Computed values

GdFe₃(BO₃)₄ (gadolinium ferroborate) (space group No. 155) by r²SCANh => unit-cell edge length a 9.547 angstrom, cell parameter along the c axis 7.571 angstrom [observed: a = 9.52, c = 7.544 Å (297 K, diffraction)]
K₃YF₆ (potassium hexafluoroyttrate) (space group No. 14) by r²SCAN+D3 => unit-cell edge length a 6.259 angstrom, cell length b 6.545 angstrom, cell parameter along the c axis 10.730 angstrom, interaxial angle β 124.13 degrees [observed: a = 6.338, b = 6.543 Å (single crystal, single-crystal X-ray diffraction, on the paper's own axes)]
gillespite (BaFeSi₄O₁₀) by r²SCANh => unit-cell edge length a 7.524 angstrom, cell parameter along the c axis 16.165 angstrom [observed: a = 7.495, c = 16.05 Å (gillespite, X-ray diffraction)]
TlCuSe₂ (space group No. 122) by BEEF-vdW => unit-cell edge length a 6.027 angstrom, cell parameter along the c axis 12.154 angstrom [observed: a = 5.844, c = 11.65 Å (chalcopyrite, 298 K, low-temperature form)]